Computed values

AlB5N6 (space group No. 156), -1.2% biaxial strain in the (10-10) plane
functional: GFN1-xTB (tight binding)
cell volume per atom: 7 A^3/atom

NiPdSn8 (space group No. 21)
functional: DFT-PBEsol
cell volume per atom: 23 A^3/atom

ordered Sn0.2Ge0.8Se0.6Te0.4 (space group No. 107), +2% biaxial strain in the (110) plane, other dimensions held
functional: MACE-MPA-0 (machine-learned potential)
elastic strain energy: 6.614 meV per atom
direction-averaged in-plane stress σ_ip (positive for tension): 1.913 GPa

Nb5Mo3 (space group P4/mmm), at 10 GPa
functional: DFT-PBEsol
cell volume per atom: 16 A^3/atom

ordered ScZr0.5Ti0.5Co2 (space group No. 123)
functional: DFT-PBEsol
magnetic moment per atom: 0.3 μB per atom

IrCo3Ni4Ge4 (space group No. 156)
functional: MACE-MPA-0 (machine-learned potential)
formation enthalpy: -0.2 eV atom⁻¹

ordered Hf0.75Zr0.25O2 (space group No. 115), -1% biaxial strain in the (110) plane
functional: optB88-vdW
elastic strain energy: 2.998 meV per atom
direction-averaged in-plane stress σ_ip (positive for tension): -4.476 GPa

Pt2ZnSi2 (space group No. 12)
functional: DFT-HSE06
computed bandgap energy: 0.0 eV

CoAgNi6 (space group No. 10)
functional: DFT-PBEsol
cell volume per atom: 11 A^3/atom

CsMg4SbAs2 (space group No. 123), -1% biaxial strain in the (100) plane
functional: TASK
computed bandgap energy: 2.0 eV

MoPd4Ag (space group Pmmm), +2.4% biaxial strain in the (010) plane
functional: DFT-PBEsol
density of states within about 0.2 eV of the Fermi energy: 0.584 states/eV per atom
elastic strain energy: 11.19 meV per atom
direction-averaged in-plane stress σ_ip (positive for tension): 4.796 GPa

beta-BFO (space group No. 62), at 4 GPa
functional: DFT-HSE06
remark: not the ground state
computed bandgap energy: 2.0 eV

Zr3InN (space group No. 221)
functional: AM05
cell volume per atom: 18 A^3/atom

Fe3Pb2 (space group No. 166), on the lattice of Fe3Sn2
functional: DFT-PBEsol
magnetic moment per atom: 1.2 μB per atom

LuSi2 (lutetium disilicide) (space group No. 141)
functional: DFT-PBEsol
formation enthalpy: -0.5 eV atom⁻¹

Ta3V2Mo4 (space group No. 164)
functional: DFT-PBEsol
remark: doubtful
density of states within about 0.2 eV of the Fermi energy: 0.778 states/eV per atom

InScBi (space group No. 129)
functional: vdW-DF2
formation enthalpy: -0.2 eV atom⁻¹

β-acetonitrile (MeCN) (space group No. 36), at 2 GPa
functional: evGW0@PBEsol
computed smallest direct gap: 10.56 eV

cinnabar (mercuric sulfide) (space group No. 154), at 2 GPa
functional: HSE06+D3
cell volume per atom: 23 A^3/atom
experiment: HgS (P3221) at ambient pressure: volume = 23.55 Å³/atom (diffraction)

ordered CrS1.5Se0.5 (space group No. 156), +0.5% biaxial strain in the (0001) plane
functional: PET-OMat-S+D3(BJ) (machine-learned potential)
cell volume per atom: 16 A^3/atom

CoPtPd2 (space group No. 119)
functional: HSEsol
cell volume per atom: 14 A^3/atom

PdPt3In4 (space group No. 229)
functional: DFT (LDA)
density of states within about 0.2 eV of the Fermi energy: 0.369 states/eV per atom

Rh2Cu2Zn (space group No. 166)
functional: DFT-r2SCAN
cell volume per atom: 13 A^3/atom

LiAgAlInS4 (space group No. 82), +2.25% shear strain between [001] and [100]
functional: DFT-PBEsol
computed bandgap energy: 1.8 eV

SrCaTiO4 (space group No. 63)
functional: DD-r2SCANH
computed smallest direct gap: 4.068 eV

Y6Cu2ZnAg3 (space group No. 107)
functional: DFT-HSE06
density of states within about 0.4 eV of the Fermi energy: 0.584 states/eV per atom

NbPd3Zn2 (space group P4/mmm)
functional: BEEF-vdW
computed bandgap energy: 0.0 eV

D019 Ti3In (space group No. 194), +1% biaxial strain in the (0001) plane
functional: DFT-PBEsol
cell volume per atom: 18 A^3/atom

Au9CuAg2 (space group No. 65)
functional: DFT-r2SCAN
density of states within about 0.4 eV of the Fermi energy: 0.262 states/eV per atom

Sr2CuAuO4 (space group No. 12)
functional: MS-PBEl
remark: doubtful
direction-averaged hole mass m_h (harmonic mean): 2.095 m_0

CaAg2CuF8 (space group No. 82), on the lattice of BaAg2CuF8
functional: DFT-r2SCAN
magnetic moment per atom: 0.0 μB per atom

K4AuCuAsP (space group Cm), at 1 GPa
functional: DFT-HSE06
cell volume per atom: 27 A^3/atom